compound & space group & case & theory & result & measured \\
\hline
Na$_{6}$CrO$_{4}$(O$_{2}$)$_{2}$ & P2$_{1}$/m & - & DFT (r2SCAN) & bulk modulus B 32 GPa & - \\
MgTi$_{2}$ON$_{2}$ & P4/nmm & - & DFT (r2SCAN) & γ (most stable face and termination) 1.06 J/m^2; electron work function for the energetically most favorable surface orientation and termination 1.56 eV & - \\
NbVO$_{5}$ & Pnma & - & DFT (r2SCAN) & net spin moment 0.0 μB/atom & - \\
BiCdO2I & Cmcm & - & hybrid DFT (HSE06) & theoretical lowest direct bandgap 2.69 eV; theoretical E$_{gap}$ with SO coupling 2.17 eV & BiCdO2I (alloy, I4/mmm): band gap = 2.52 eV (nanostructure, optical absorption edge) \\
Cd$_{2}$SnGeN$_{4}$ & I$\bar{4}$2m & - & DFT (r2SCAN) & net spin moment 0.0 μB/atom & - \\
Th$_{16}$Au$_{15}$In$_{16}$ & I$\bar{4}$3m & neutral indium-site vacancy (V$_{\mathrm{In}}$) & DFT (r2SCAN) & change in net magnetic moment per vacancy 0.00 Bohr magnetons & - \\
MgZnSe$_{2}$ (118) & P$\bar{4}$m2 & - & DFT (r2SCAN) & ionization potential 6.0 eV & - \\
Co$_{7}$GeSi$_{17}$ & P2$_{1}$/m & - & DFT (r2SCAN) & bulk modulus B 163 GPa & - \\
TaNiPt$_{2}$ (111) & I4/mmm & no spin & DFT (r2SCAN) & workfunction 4.7 eV & - \\
ZrS (001) & P4/nmm & - & r²SCAN+rVV10 & workfunction 3.4 eV & - \\
BaPbO$_{3}$ & R$\bar{3}$c & element: O, temperature: 1200, vacancies: 2 & PET-MAD corrected by r²SCAN, by classical dynamics & log10 O self-diffusivity (or upper limit) in MD simulations with a DFT-corrected force field at T = 1200 K and 2% O-site vacancy concentration -6.59 cm²/s; log₁₀ O-ion conductivity (or upper bound) at 1200 K with 2% O vacancies from MD with a DFT-corrected potential -1.24 S/cm; Arrhenius activation energy of oxygen diffusivity with 2% of oxygen sites unoccupied from MD simulations using a DFT-corrected machine-learning potential 0.57 eV & - \\
Zr$_{12}$Au$_{4}$C$_{9}$Sb$_{6}$ (0001) & P$\bar{3}$1m & - & DFT (r2SCAN) & DFT-r2SCAN adsorption energy of atomic fluorine 0.52 eV & - \\
GeSi$_{2}$O$_{6}$ & C2/c & - & DFT (r2SCAN) & bulk modulus B 28 GPa & - \\
Hf2Sc2HgN3 & P63/mmc & - & DFT-LDA & elastic shear modulus 113 GPa; Young modulus 285 GPa & - \\
BaRu4P3 & P4/mmm & - & r²SCAN, with faces that a learned potential relaxed and DFT didn't & nanoparticle formation energy ΔE$_{f}$ at a size of 5 nm, using slab models relaxed only with a machine-learned interatomic potential -0.548 eV atom⁻¹ & - \\
TiGe$_{2}$F$_{8}$ (10$\bar{2}$) & Pc & - & r²SCAN+rVV10 & γ$_{surf}$ 0.2 J/m^2 & - \\